Shear modulus, by material and method

### D88 Ti5Si3
| source | value | notes |
|---|---|---|
| GGA-PBE | 94 GPa | calculated |
| PBE0 | 111 GPa | calculated |
| GGA-PBEsol | 100 GPa | calculated |
| HSE | 111 GPa | calculated |
| r²SCAN | 103 GPa | calculated |
| expt. | 96 GPa | single crystal, Hill average of elastic constants measured by resonance |

### antifluorite Be2B (Fm-3m)
| source | value | notes |
|---|---|---|
| r²SCAN+D4 | 121 GPa | calculated |
| GGA-PBEsol | 114 GPa | calculated |
| PBE0 | 101 GPa | calculated |
| r²SCAN | 120 GPa | calculated |
| r²SCANh | 114 GPa | calculated |
| expt. | 123 GPa | ceramic, ultrasonic velocity |

### B1 LiF
| source | value | notes |
|---|---|---|
| r²SCAN | 58 GPa | calculated |
| GGA-PBE | 46.75 GPa | calculated |
| GGA-PBEsol | 53.74 GPa | calculated |
| DFT-LDA | 62.28 GPa | calculated |
| PBE0 | 52.6 GPa | calculated |
| expt. | 48.9 GPa | 298 K, Hill average of single-crystal elastic constants, ultrasonic |
| expt. | 46 GPa | polycrystal, 298 K |

### ZnP2 (P41212)
| source | value | notes |
|---|---|---|
| r²SCAN+rVV10 | 47 GPa | calculated |
| r²SCAN | 47 GPa | calculated |
| expt. | 39.3 GPa | single crystal, ultrasonic velocities |

### perovskite RbMnF3
| source | value | notes |
|---|---|---|
| HSE | 32 GPa | calculated |
| r²SCAN | 33.77 GPa | calculated |
| PET-OMat-S (machine-learned potential) | 29.18 GPa | calculated |
| PBE+U | 33.09 GPa | calculated |
| GGA-PBEsol | 30.55 GPa | calculated |
| expt. | 34.1 GPa | - |
| expt. | 34 GPa | cubic perovskite |

### alpha-WSi2
| source | value | notes |
|---|---|---|
| GGA-PBEsol | 199.5 GPa | calculated |
| HSE | 216 GPa | calculated |
| r²SCAN | 208 GPa | calculated |
| GGA-PBE | 189.6 GPa | calculated |
| DFT-LDA | 205 GPa | calculated |
| expt. | 204 GPa | - |

### fcc Ca (Fm-3m)
| source | value | notes |
|---|---|---|
| LAK | 10 GPa | calculated |
| DFT-LDA | 7.7 GPa | calculated |
| GGA-PBE | 8.26 GPa | calculated |
| GGA-PBEsol | 8.07 GPa | calculated |
| r²SCAN | 9 GPa | calculated |
| expt. | 7.36 GPa | fcc, 298 K, annealed |
| expt. | 7.85 GPa | 348 K |

### wurtzite BeO (P63mc)
| source | value | notes |
|---|---|---|
| DFT-LDA | 163 GPa | calculated |
| r²SCAN | 167 GPa | calculated |
| HSE | 167 GPa | calculated |
| PBE0 | 167 GPa | calculated |
| GGA-PBEsol | 154.1 GPa | calculated |
| expt. | 162 GPa | bromellite, 298 K |
| expt. | 161.8 GPa | polycrystal, 298 K |
| expt. | 168 GPa | isotropic average of measured elastic constants |
| expt. | 143 GPa | density 2.84 g/cm3, not fully dense |

### CaGeO3 perovskite (Pnma)
| source | value | notes |
|---|---|---|
| HSE | 117 GPa | calculated |
| r²SCAN+rVV10 | 118 GPa | calculated |
| PBE0 | 117 GPa | calculated |
| GGA-PBE | 99.1 GPa | calculated |
| GGA-PBEsol | 107 GPa | calculated |
| expt. | 109.5 GPa | ultrasonic interferometry with synchrotron X-rays |
| expt. | 109 GPa | perovskite, isotropic aggregate |

### Ca5Al2Sb6 (Pbam)
| source | value | notes |
|---|---|---|
| r²SCAN | 26 GPa | calculated |
| r²SCAN+rVV10 | 28 GPa | calculated |
| expt. | 24.8 GPa | speed of sound |

### calcite-type FeBO3
| source | value | notes |
|---|---|---|
| HSE | 105 GPa | calculated |
| r²SCAN | 102 GPa | calculated |
| r²SCAN+U+rVV10 | 105 GPa | calculated |
| r²SCAN+U | 104 GPa | calculated |
| r²SCAN+rVV10 | 104 GPa | calculated |
| expt. | 115.1 GPa | trigonal, 298 K, Hill average from measured single-crystal stiffnesses, Brillouin scattering |

### brucite Mg(OH)2 (P-3m1)
| source | value | notes |
|---|---|---|
| r²SCAN | 42 GPa | calculated |
| optB86b-vdW | 40.3 GPa | calculated |
| DFT-LDA | 51.1 GPa | calculated |
| LAK | 42.7 GPa | calculated |
| GGA-PBE | 31.2 GPa | calculated |
| expt. | 35.8 GPa | Brillouin elastic constants |

### B2 TiCo (Pm-3m)
| source | value | notes |
|---|---|---|
| RPBE | 68.34 GPa | calculated |
| PBE0 | 111 GPa | calculated |
| SevenNet-0 (machine-learned potential) | 32.15 GPa | calculated |
| GGA-PBEsol | 53.54 GPa | calculated |
| HSE | 106 GPa | calculated |
| expt. | 54 GPa | - |

### HgTe (F-43m)
| source | value | notes |
|---|---|---|
| r²SCAN+D4 | 13.7 GPa | calculated |
| r²SCAN | 13.78 GPa | calculated |
| HSE | 15.6 GPa | calculated |
| GGA-PBE | 13.04 GPa | calculated |
| PBE0 | 15.7 GPa | calculated |
| expt. | 14.7 GPa | - |

### yttrium aluminum garnet (Y3Al5O12)
| source | value | notes |
|---|---|---|
| GGA-PBE | 102 GPa | calculated |
| HSE | 113 GPa | calculated |
| BEEF-vdW | 104 GPa | calculated |
| PBE0 | 113 GPa | calculated |
| r²SCAN | 113 GPa | calculated |
| expt. | 115.7 GPa | ceramic |

### epsilon-Cu3Sn (Pmmn)
| source | value | notes |
|---|---|---|
| GGA-PBEsol | 46 GPa | calculated |
| MACE-MPA-0 (machine-learned potential) | 35.51 GPa | calculated |
| r²SCAN+rVV10 | 48 GPa | calculated |
| r²SCAN | 45 GPa | calculated |
| expt. | 41.69 GPa | 293 K, from Young's modulus and Poisson's ratio measured in compression |
| expt. | 46.7 GPa | ultrasonic pulse-echo |